First-principles data

PbSnI₄ in Pmm2
functional: HSE
calculated minimum vertical gap between the valence and conduction bands: 2.06 eV
calculated Eg (with SOC): 1.63 eV

Na₂PdAs₂ in Cmcm
functional: r²SCAN
electronic contribution to the dielectric constant: 13.26

NiTeO₄ in Cmmm
functional: r²SCAN+rVV10
mh* along the heaviest direction: 3.89 mₑ
vertical energy spacing from the valence band edge to the next band below: 0.23 eV
minimum energy separation to the next conduction band for states near the CBM: 2.23 eV
smallest separation ΔE_min to the next band for near-edge hole states: 0.12 eV

potassium azide in C2/m
functional: r²SCAN
atomic volume: 20 Å3/atom
experiment: KN3 (I4/mcm): volume = 16.62 Å³/atom (diffraction)

LiAg3Te4 in Pnma
functional: an independent-particle absorption spectrum (r²SCAN+rVV10, shifted to HSE06's gap)
589 nm birefringence: 1.235
real refractive index (589 nm): 4.27
calculated absorption onset relative to the band gap: 0.07 eV

MgTiH₄ in P4/mmm
functional: r²SCAN
atomic volume: 8 Å3/atom

barium hydroxide iodide in P2₁3
functional: r²SCAN
E_form: -2.1 eV atom⁻¹

Li₂TiS₂ in P3̄m1
functional: r²SCAN
crystal density: 2.67 g/cm3
formation energy with respect to competing phases: 145 meV per atom
cohesive energy per atom: 4.17 eV atom⁻¹

AgC₂O₂ in C2/m
functional: r²SCAN
total magnetic moment per atom: 0.0 Bohr magnetons per atom

CaCd(SeCN)₄ in I4̄
functional: r²SCAN
atomic volume: 22 Å3/atom

InAlS₂ in C2/c
functional: HSE
calculated bandgap: 1.1 eV

NiSc₂RuTe₂ in I4̄2d
functional: r²SCAN+rVV10
mh* along the heaviest direction: 0.48 mₑ
vertical energy spacing from the valence band edge to the next band below: 0.11 eV
minimum energy separation to the next conduction band for states near the CBM: 0.00 eV
smallest separation ΔE_min to the next band for near-edge hole states: 0.04 eV
Nv*K* (electrons): 1.9

Ra₂LuSbO₆ in Fm3̄m
functional: HSE
atomic volume: 15 Å3/atom

CdSnSiS₄ in I4̄
functional: a fit to the RPA's screening (on r²SCAN's bands)
screening wavenumber: 1.24 Å⁻¹

Lu2IrSiTe in P63/mmc
functional: r²SCAN
atomic volume: 23 Å3/atom

La₂Cu₃Hg₆Cd₈ in R3̄m
functional: r²SCAN
total magnetic moment per atom: 0.0 Bohr magnetons per atom

La₂ZnO₂Te₂ in P4̄m2, temperature: 300, grain: 20
functional: Boltzmann equation in PET-MAD, on a structure that the potential relaxed and DFT didn't
average lattice thermal conductivity at 300 K from the Boltzmann transport equation with a machine-learned potential: 4.59 W/(m K)
largest eigenvalue of the κl tensor at 300 K (MLIP + BTE): 5.56 W/(m K)
lowest principal lattice thermal conductivity (LTC) at 300 K from a phonon BTE calculation with a machine learning potential (MLP): 2.64 W/(m K)
max/min LTC anisotropy at 300 K (MLIP-BTE): 2.11
direction-averaged LTC in the isotopically pure limit at 300 K (MLP-based phonon BTE): 4.64 W/(m K)
phonon ⟨Γ/ω⟩ at 300 K (MLIP, BTE): 1.8 %

cadmium monochloride in Immm
functional: r²SCAN+rVV10
total magnetic moment per atom: 0.0 Bohr magnetons per atom

lead tungstate in P2/c
functional: HSE
calculated bandgap: 3.8 eV
experiment: PbWO4 (I41/a): optical gap = 4.3 eV (exciton peak from polarized reflectivity)

Tl3TaSe2 in P-6m2
functional: r²SCAN+rVV10
solar-weighted absorptance of a planar surface: 41 %
negative of the ratio of the real to the imaginary part of the permittivity at 633 nm: 0.11
R(633 nm): 56 %

Pa₂AsP in R3̄m
functional: r²SCAN
E_form: -1.3 eV atom⁻¹

In₂Te₂BrCl in Pm
functional: r²SCAN+rVV10
total magnetic moment per atom: 0.0 Bohr magnetons per atom

potassium metatitanate in Cmc2₁
functional: r²SCAN
calculated bandgap: 4.4 eV

Li₂HgSe₂ in C2/m
functional: r²SCAN+rVV10
E_form: -0.9 eV atom⁻¹